Computed values

r2SCAN gives Ga4AuAgLa2 (Amm2) a unit-cell parameter a of 6.708 Å, a b-axis length of 4.757 Å, a lattice constant c of 10.61 Å, a density of 8.453 g cm⁻³ and an average nearest-neighbor distance ⟨d_NN⟩ of 2.787 Å.

PBEsol gives Hf3Co (Cmcm) a DOS near E_F (about ±0.2 eV) of 1.216 states/eV per atom.

r2SCAN predicts that Sn3Mg4 (Immm) has an atomic volume of 23 Å³/atom.

PET-MAD-S 1.6+D3(BJ) (machine-learned potential) predicts that Hg3MgSe3Te (P3m1) has an atomic volume of 30 Å³/atom.

r2SCAN gives SnNi5Mg (P4/mmm) an enthalpy of formation of 0.0 eV per atom.

r2SCAN gives Cr4ZrSe8 (P-3m1) (spins ferromagnetic) a magnetic moment per atom of 0.9 μB per atom.

LDA predicts that C18H16N4O2 (P-1) (at 2 GPa) has a calculated minimum direct energy gap of 1.523 eV.

TM gives beta-O (R-3m) a max. atomic spin moment m_s of 0.801 μ_B.

MACE-MPA-0 (machine-learned potential) predicts that Rh4NiAuZn6 (I4/mmm) has a minimum optical phonon frequency ω_min at the Γ point (imaginary modes negative) of 58.65 cm-1.

HSE06 predicts that Mg3Nb6O11 (P-3m1) (+1.5% biaxial strain in the (10-10) plane, other dimensions held) has a calculated minimum direct energy gap of 1.695 eV, an E_strain of 6.994 meV/atom and a mean biaxial stress (tension positive) of 6.648 GPa.

r2SCAN gives beta-CuCNS (R3m) (+1.6% uniaxial strain along [11-20], other dimensions held) a hole effective mass (harmonic mean over directions) of 0.715 m0, an E_strain of 0.536 meV/atom and a uniaxial normal stress (compression negative) of 0.882 GPa.

r²SCAN+rVV10 gives C12H36Cl12O6S6Tc3 (P-1) (at 3 GPa) (remark: doubtful) a hole effective mass (harmonic mean over directions) of 4.514 m0.

SG4 gives Ta3B2 (P4/mbm) a DOS near E_F (about ±0.2 eV) of 0.261 states/eV per atom.

PET-OMat-S (machine-learned potential) predicts that YCd (Pm-3m) has an atomic volume of 26 Å³/atom. Measurements on it find a volume of 25.72 Å³/atom (diffraction).

HSE06 predicts that Al3NiCuIrLa3 (P-62m) has a calculated VBM–CBM gap of 0.0 eV.

SevenNet-0 (machine-learned potential) gives Bi4SnS7 (Cm) (-1.5% uniaxial strain along [100]) an E_strain of 0.439 meV/atom and a uniaxial normal stress (compression negative) of -0.350 GPa.

HSE06@PBE gives NaAuO2 (Cmcm) (+1% uniaxial strain along [010]) a calculated minimum direct energy gap of 3.454 eV.

SevenNet-0 (machine-learned potential) predicts that W2MoNaSe3 (P21/m) has an enthalpy of formation of -0.5 eV per atom.

r²SCAN+D3(BJ) predicts that C16H11ISe (P1) has a calculated VBM–CBM gap of 1.2 eV.

PBEsol+D3(BJ) predicts that Mg2SeS (P-4m2) has an atomic volume of 24 Å³/atom.

optPBE-vdW gives U4Te3O4 (I4/mmm) (+4.5% uniaxial strain along [001], other dimensions held) a magnetic moment per atom of 0.9 μB per atom.

r2SCAN predicts that InAu3 (I4/mmm) has a DOS near E_F (about ±0.2 eV) of 0.296 states/eV per atom and a ⟨v_F⟩ of 11.57 10⁵ m/s.

r²SCAN+D3(BJ)-ATM+SOC gives AuBSe2 (I-42d) (remark: doubtful) a hole effective mass (harmonic mean over directions) of 0.307 m0.

r²SCAN+D3(BJ) predicts that C6H12N2PdS4 (P-1) (at 3 GPa) has a calculated VBM–CBM gap of 2.2 eV.

MACE-MPA-0 (machine-learned potential) predicts that Zr3SnPb2O9 (P4/mmm) (remark: without LO-TO splitting) has a highest Γ-point phonon frequency of 746 cm-1.

DD-r²SCANH gives Sn2SeSO10 (C2) (at 4.5 GPa) a calculated minimum direct energy gap of 6.234 eV.

PBEsol gives WIrO4 (I41md) (+0.8% uniaxial strain along [100]) a DOS near E_F (about ±0.4 eV) of 0.502 states/eV per atom, an E_strain of 0.521 meV/atom and a uniaxial normal stress (compression negative) of 2.079 GPa.

HSE06 predicts that Mn6Te5S (R3) (+0.8% uniaxial strain along [11-20]) has a mean lateral strain ε_lat of -0.234 %.

MACE-MPA-0 (machine-learned potential) predicts that NbGeSi2O8 (Pm) has an atomic volume of 10 Å³/atom.

PBEsol predicts that CuAgPS4 (I-4) (+1.5% biaxial strain in the (001) plane, other dimensions held) (remark: doubtful: the average over energy may be far from the value at the Fermi level itself, and can even change the other way) has a DOS near E_F (about ±0.2 eV) of 0.646 states/eV per atom.

PBE0-1/3 predicts that RhLiCs2F6 (P-3m1) has a calculated VBM–CBM gap of 6.8 eV.

PBEsol+SOC predicts that Ru4MoHf5 (P4/mmm) has a DOS near E_F (about ±0.2 eV) of 0.472 states/eV per atom.